When MoTi<sub>4</sub>N<sub>5</sub> (C2/m) is calculated with GGA-PBE, the calculated band gap is 0.00 eV.

We ran TASK on BST50 (P4/mmm) and found that its calculated band gap is 2.63 eV. Experimentally, BaSrTi2O6 (alloy, Pm-3m) has a band gap of 3.46 eV (film, optical absorption edge).

We ran optB88-vdW on a 2D slab of Zr<sub>3</sub>SSe<sub>3</sub>Te<sub>2</sub> and found that its calculated band gap is 0.00 eV.

We ran LDA on Ta<sub>2</sub>SrNaO<sub>6</sub> (Cmmm) ((001) biaxial strain, ε = +2%) and found that its calculated band gap is 0.00 eV.

We ran HSE06+D3(BJ) on InAuCs<sub>2</sub>Br<sub>6</sub> (Fm-3m) (under an applied pressure of 1.5 GPa) and found that its calculated band gap is 0.00 eV.

We ran HSE06@PBE on Ge2SnSiO8 (P1) (-2.25% biaxial strain in the (001) plane, other dimensions held) and found that its calculated band gap is 5.14 eV.

When AlPt (Pm-3m) (with the lattice vectors of CoAl) is calculated with GGA-PBEsol, the calculated band gap is 0.00 eV. As measured, unstrained AlPt (cubic chiral B20 (FeSi type), P213) has a band gap of 0 eV (metallic, no gap).

We ran r2SCAN+rVV10 on Ga<sub>3</sub>InTeSe<sub>3</sub> (P3m1) ((0001) biaxial strain, ε = +0.75%) and found that its calculated band gap is 0.71 eV.

When W<sub>4</sub>SeS<sub>7</sub> (R3m) ((0001) biaxial strain, ε = +1%) is calculated with PBE+D3(BJ), the calculated band gap is 0.88 eV.

We ran r²SCAN on Co2SSe (C222) (on the lattice of Fe2SSe) and found that its calculated band gap is 0.55 eV.

We ran PBEsol+D3(BJ) on AlGa<sub>2</sub>As<sub>3</sub> (P3m1) ((0001) biaxial strain, ε = +3%) and found that its calculated band gap is 0.31 eV.

We ran GGA-PBE on TiHf<sub>2</sub>N<sub>3</sub> (P-3m1) ((0001) biaxial strain, ε = +3%) and found that its calculated band gap is 0.00 eV.

We ran LDA on NbHfPb<sub>2</sub>O<sub>6</sub> (P4/mmm) ((001) biaxial strain, ε = +1.5%) and found that its calculated band gap is 0.00 eV.

When Sb2Se3 (P61) is calculated with GGA-PBE, the calculated band gap is 0.81 eV. Measurements on Sb2Se3 (phase not stated) find a band gap of 1.2 eV (direct, approximate).

We ran HSE06 on Cs2CuInI6 (Fm-3m) and found that its calculated band gap is 0.00 eV.

When cubic perovskite potassium niobate (-2.25% biaxial strain in (110), no Poisson relaxation) is calculated with r²SCAN, the calculated band gap is 1.94 eV.